Computed values

Rb2Li2GeO4 (space group #2)
functional: DFT-r2SCAN
formation energy: -1.99 eV/atom

Rb3OCl (space group R-3c)
functional: DFT-r2SCAN
volume: 31.4 Å³/atom

V3Re3Os2B4 (space group Pm)
functional: DFT-r2SCAN
formation energy: -0.46 eV/atom

alpha-TeO2, start: r²SCAN
functional: G₀W₀@r2SCAN
least direct gap by G0W0 from r2SCAN: 4.66 eV
excess of the least direct gap over the band gap by G0W0 from r2SCAN: 0.07 eV
experiment: smallest direct gap 3.79 eV (alpha-TeO2 (paratellurite), powder, diffuse reflectance spectroscopy)

La2CeO5 (space group P21/m)
functional: DFT-r2SCAN
formation energy: -3.69 eV/atom

LuIrSi (space group Pnma)
functional: DFT-PBE
bulk modulus: 157 GPa

ottemannite Sn2S3
functional: r2SCAN+rVV10
volume: 23.8 Å³/atom
experiment: volume 23.28 Å³/atom (diffraction)

Na2FeScO4 (space group #10)
functional: DFT-r2SCAN
net magnetic moment: 0.00 μB/atom

AgMn3O6 (space group #10)
functional: r2SCAN+U
volume: 13.8 Å³/atom

Tl4Ba3Se5 (space group #166)
functional: r2SCAN+rVV10
density: 6.45 g/cm³
energy above competing phases: 21 meV/atom
cohesive energy: 3.86 eV/atom

MnIr4Zn2Sn (space group #123)
functional: DFT-r2SCAN
shear modulus: 93 GPa
Young's modulus: 245 GPa

Hg2ZnTe2Cl2 (space group I212121)
functional: DFT-PBE
density: 5.73 g/cm³
energy above competing phases: 47 meV/atom
cohesive energy: 1.87 eV/atom

KCoO2 (space group P4/nmm)
functional: DFT-r2SCAN
calculated least direct gap: 1.51 eV

Ca3Ni5Ga (space group #24)
functional: DFT-r2SCAN
density: 5.69 g/cm³
energy above competing phases: 17 meV/atom
cohesive energy: 3.82 eV/atom
states at Fermi level: 0.45 per eV per atom

Sr3CrN3 (space group #176)
functional: DFT-HSE06
calculated band gap: 0.00 eV

AlRuO4 (space group I41md)
functional: DFT-HSE06
largest atomic moment: 1.52 μB
magnetisation: 0.00 T

CoFeO3 (space group R3c)
functional: r2SCAN+U
formation energy: -1.40 eV/atom

Ca(O2)2 (space group #123)
functional: DFT-r2SCAN
density: 2.61 g/cm³
energy above competing phases: 106 meV/atom

Rb2AgIrF6 (space group #225)
functional: DFT-r2SCAN
calculated least direct gap: 2.12 eV

bromargyrite (AgBr)
functional: DD-r2SCANH with spin-orbit coupling
calculated band gap: 2.57 eV
experiment: band gap 2.8 eV (probably from optical gap)

RbMnO4 (space group #62)
functional: DFT-r2SCAN
volume: 17.1 Å³/atom
experiment: volume 17.42 Å³/atom (diffraction)

CaC2 (space group Pnma)
functional: DFT-r2SCAN
volume: 16.1 Å³/atom
experiment: CaC2 (P-1): volume 16.32 Å³/atom (diffraction)

NaMnCl3 (space group Pnma)
functional: DFT-r2SCAN
formation energy: -1.81 eV/atom
experiment: NaMnCl3 (R-3): formation enthalpy -214.5 kcal/mol (298 K, solution calorimetry)

KTiF4 (space group #123), kelvin: 600
functional: PBEsol+DMFT on the frontier bands at 600 K, paramagnetic
paramagnet's gap by DMFT on the frontier bands: 7.0 eV
paramagnet's lasting local moment along one axis by DMFT on the frontier bands: 1 μB
instantaneous local moment along one axis by DMFT on the frontier bands: 1 μB

NaMg3InTe5 (space group #4)
functional: r2SCAN+rVV10
density: 4.02 g/cm³
energy above competing phases: 22 meV/atom
cohesive energy: 3.06 eV/atom

Hf4Nb2O13 (space group #46)
functional: r2SCANh
calculated least direct gap: 3.38 eV
density: 9.25 g/cm³
energy above competing phases: 40 meV/atom

Ag2PdCl6 (space group P312)
functional: DFT-r2SCAN
net magnetic moment: 0.00 μB/atom

CsCrBr3 (space group #194)
functional: DFT-PBE
volume: 33.7 Å³/atom
experiment: CsCrBr3 (P63mc): volume 32.44 Å³/atom (diffraction)

LiEu2N (space group #166)
functional: DFT-r2SCAN
net magnetic moment: 3.66 μB/atom

CeRh2In (space group I4/mmm)
functional: DFT-PBE
bulk modulus: 125 GPa

cristobalite-like GeSe2 (space group #122)
functional: HSEsol
calculated least direct gap: 2.77 eV
density: 4.72 g/cm³
energy above competing phases: 10 meV/atom
experiment: GeSe2 (P21/c): band gap 2.5 eV (crystalline); GeSe2 (amorphous): density 4.22 g/cm³

BaInO2Cl (space group #194)
functional: DFT-r2SCAN
calculated band gap: 2.53 eV